Computed values

We ran DFT (r2SCAN) on Mn₄NiRhAlGe (Pmm2, No. 25) and found that its density is 7.43 g/cm³, its energy above competing phases is 73 meV/atom, its cohesive energy is 4.18 eV/atom and its states at Fermi level is 0.56 per eV per atom. When Ba₃Ni₂O₆ (I4/mmm, No. 139) is calculated with DFT (r2SCAN), the bulk modulus is 103 GPa. When Zn₂Ti₂O₅ (Pm, No. 6) is calculated with r2SCAN+U, the largest atomic moment is 0.23 μB, the magnetisation is 0.01 T, the size of the spin polarisation at Fermi level is 23 % and the lead of parallel spins over the best other order is 32 meV per magnetic atom. When Ti3GaC (Cmcm) is calculated with PBEsol+DMFT at 600 K with a fixed double counting, paramagnetic, the paramagnet's gap by DMFT is 0.0 eV, the mass enhancement by DMFT is 1.20, the electronic heat capacity coefficient γ by DMFT, per formula unit is 9.8 mJ/(mol K²), the largest instantaneous local moment along one axis by DMFT is 1.59 μB and the paramagnet's largest lasting local moment along one axis by DMFT is 0.10 μB. We ran DFT (r2SCAN) on TaOs (Pm-3m) and found that its computed band gap is 0.00 eV. Experimentally, TaOs (phase not stated) has a band gap of 0 eV (a metal, no gap). When Mg2C3 (Pnnm) is calculated with DFT (r2SCAN), the formation energy is 0.06 eV per atom. As measured, Mg2C3 (Pnnm) has a formation enthalpy of 79.5 kJ/mol (quoted from the NIST-JANAF tables). When PbHg₂F₆ (Immm, No. 71) is calculated with G0W0 from r2SCAN, the least direct gap by G0W0 from r2SCAN is 4.90 eV and the excess of the least direct gap over the band gap by G0W0 from r2SCAN is 0.66 eV. We ran r2SCAN+rVV10 on IrAsO₅ (C2/m, No. 12) and found that its formation energy is -0.88 eV per atom. We ran r2SCAN+U on Ni2FeOsO6 (R3) and found that its magnetic moment is 0.20 μB per atom. We ran r2SCAN+U on AlCr₇O₁₂ (R3, No. 146) and found that its bulk modulus is 236 GPa. When CaMnTc₂O₆ (P4₂/nmc, No. 137) is calculated with r2SCAN+U, the computed band gap is 0.92 eV. We ran r2SCAN0 on BPO₄ (C222₁, No. 20) and found that its computed band gap is 10.30 eV. We ran DFT (r2SCAN) on HfMnSn₂ (I4/mmm, No. 139) and found that its formation energy is -0.22 eV per atom. We ran r2SCAN+rVV10 on MgZrSnO₄ (C2/m, No. 12) and found that its volume is 14.2 Å³ per atom. We ran r2SCAN+U+rVV10 on MnVI4 (Fdd2) and found that its largest atomic moment is 4.60 μB, its magnetisation is 0.00 T and its lead of parallel spins over the best other order is -6 meV per magnetic atom. We ran the RPA on formation and cohesion (on r2SCAN's orbitals) on La3AlO (Pm-3m) and found that its formation energy by the RPA is -1.39 eV per atom. When CoBe3 (Fm-3m) is calculated with DFT (r2SCAN) (remark: the magnetic order is undecided), the magnetic moment is 0.00 μB per atom. We ran PET-MAD, harmonic, on a structure that the potential relaxed and DFT didn't on Au₂RuSe₃ (Pm, No. 6) and found that its lowest optical phonon at Γ (negative if imaginary) by a learned potential is -12 cm⁻¹, its highest phonon at Γ without the LO shift by a learned potential is 279 cm⁻¹, its lowest phonon among the waves that double the cell (negative if imaginary) by a learned potential is -21 cm⁻¹, its most imaginary phonon (negative, or 0 if there is none) by a learned potential is -21 cm⁻¹ and its top of the phonon spectrum by a learned potential is 279 cm⁻¹. When YFeAl (Pnma, No. 62) is calculated with DFT (r2SCAN), the density is 4.85 g/cm³, the energy above competing phases is 116 meV/atom, the cohesive energy is 4.33 eV/atom and the states at Fermi level is 0.42 per eV per atom. We ran r2SCAN+rVV10 on PdGa₂O₅ (C2/c, No. 15) and found that its volume is 10.2 Å³ per atom. We ran DFT (r2SCAN) on Ba₂Fe₂O₅ (P1, No. 1) and found that its formation energy is -2.33 eV per atom. When CaFeVO₅ (C2/c, No. 15) is calculated with r2SCAN+U, the largest altermagnetic splitting is 0.16 eV, the mean altermagnetic splitting is 0.028 eV and the lead of the best altermagnetic order over the best other is 0.9 meV per magnetic atom. We ran DFT (r2SCAN) on TiPt5Ge (P4/mmm) and found that its volume is 15.7 Å³ per atom. We ran r2SCAN+rVV10 on a (001)-oriented surface of BaCdInBi₂ (I-4m2, No. 119) and found that its work function is 2.03 eV. We ran DFT (r2SCAN) on HfNbFe₃Rh (P6₃mc, No. 186) and found that its formation energy is -0.24 eV per atom. We ran r2SCAN+rVV10 on V₂MoSe₆ (Cmcm, No. 63) and found that its largest atomic moment is 1.01 μB, its magnetisation is 0.00 T, its size of the spin polarisation at Fermi level is 0.00 % and its lead of parallel spins over the best other order is -6 meV per magnetic atom. When the (130) surface of Mn3GaN (Cmcm) is calculated with DFT (r2SCAN), the surface energy is 1.06 J/m². We ran the RPA on the volume (on r2SCAN's orbitals) on Mg₄Si₂O₇(OH)₂·H₂O (Imm2, No. 44) and found that its volume by the RPA is 11.61 Å³ per atom. When Tl₂SiF₆ (Fm-3m, No. 225) is calculated with r2SCAN+rVV10, the magnetic moment is 0.00 μB per atom. When Au₃HSe₂O₈ (P-1, No. 2) is calculated with hybrid DFT (HSE06), the computed least direct gap is 2.24 eV. We ran DFT (r2SCAN) on Ti₃Si (P4₂/n, No. 86) and found that its bulk modulus is 133 GPa. When ScMn₄Ga₈ (I4/mmm, No. 139) is calculated with DFT (r2SCAN), the shear modulus is 54 GPa and the Young's modulus is 135 GPa.